First-principles data

compound; space group; case; functional; remark; result; measured
alpha-BeCl₂; Ibam; -; LDA; -; "computed width of the largest electronic gap close to E_F 6.116 eV; computed occupied-unoccupied gap 6.116 eV"; -
Sn₂CdMgO₆; R3; Al-on-Sn substitution (site 1 of 2), 1 of 8 replaced; vdW-DF2; -; "computed width of the largest electronic gap close to E_F 1.929 eV; computed occupied-unoccupied gap 0.000 eV"; -
Sc₂LuF₉; Cmmm; neutral vacant F site (site 3 of 4), calculated in a cell of 24 atoms; HSE06; -; "computed width of the largest electronic gap close to E_F 6.728 eV; computed occupied-unoccupied gap 1.428 eV; net magnetic moment of the simulation cell (spin only) 1 Bohr magnetons; max. atomic spin moment m_s 0.196 Bohr magnetons"; -
Sc₂InN₃; P3m1; -; vdW-DF; -; "computed width of the largest electronic gap close to E_F 2.072 eV; computed occupied-unoccupied gap 2.072 eV"; -
B1 PbS; -; -; MS2; -; "computed width of the largest electronic gap close to E_F 0.374 eV; computed occupied-unoccupied gap 0.374 eV"; band gap = 0.41 eV (powder, diffuse reflectance)
KAlMo2O8; P-3m1; neutral Mo vacancy, 36-atom cell; vdW-DF-cx; -; "computed width of the largest electronic gap close to E_F 1.017 eV; computed occupied-unoccupied gap 0.532 eV"; -
NaNCO; R3m; neutral vacant Na site, calculated in a cell of 52 atoms; r2SCAN; -; "computed width of the largest electronic gap close to E_F 5.050 eV; computed occupied-unoccupied gap 0.000 eV"; -
Li16BC15; Fmm2; -; PBE0@PBE; doubtful; computed width of the largest electronic gap close to E_F 2.864 eV; -
NaCl-type BaS; -; neutral vacant S site, calculated in a cell of 32 atoms; PBEsol; doubtful: the moment doesn't fit the electron count, so bands are partly filled on this k-mesh; "computed width of the largest electronic gap close to E_F 1.653 eV; computed occupied-unoccupied gap 0.000 eV"; undoped BaS (rock salt, Fm-3m): band gap = 3.78 eV (indirect)
Mg2SiO4; Fd-3m; neutral O vacancy, 28-atom cell; r2SCAN; -; "computed width of the largest electronic gap close to E_F 3.063 eV; computed occupied-unoccupied gap 3.063 eV"; undoped Mg2SiO4 (forsterite, olivine, Pnma): band gap = 8.8 eV (approximate)
In3GaAl2P6; P3m1; -; PBE; -; "computed width of the largest electronic gap close to E_F 0.887 eV; computed occupied-unoccupied gap 0.887 eV"; -
Ga₃PAs₂; Cm; Ge-on-P substitution, 1 of 6 replaced; r2SCAN; -; "computed width of the largest electronic gap close to E_F 0.943 eV; computed occupied-unoccupied gap 0.000 eV"; -
m-HfO₂; -; -; HSE06@PBE; -; "computed width of the largest electronic gap close to E_F 5.812 eV; computed occupied-unoccupied gap 5.812 eV"; band gap = 5.8 eV (monoclinic)
Au2SnS3; Cc; neutral S-on-Au antisite (site 1 of 2), 36-atom cell; HSE06; doubtful; computed width of the largest electronic gap close to E_F 0.946 eV; -
PbF2; Fm-3m; Na substituting for Pb, 1 in 8; LDA; -; "computed width of the largest electronic gap close to E_F 4.347 eV; computed occupied-unoccupied gap 0.000 eV"; undoped PbF2 (CaF2 type, Fm-3m): band gap = 5.0 eV (approximate)
ilmenite-type TiMgO₃; -; P-on-O substitution, 16.7% P doping; SCAN; -; "computed width of the largest electronic gap close to E_F 0.884 eV; computed occupied-unoccupied gap 0.864 eV"; undoped TiMgO3 (R-3): band gap = 3.7 eV (298 K)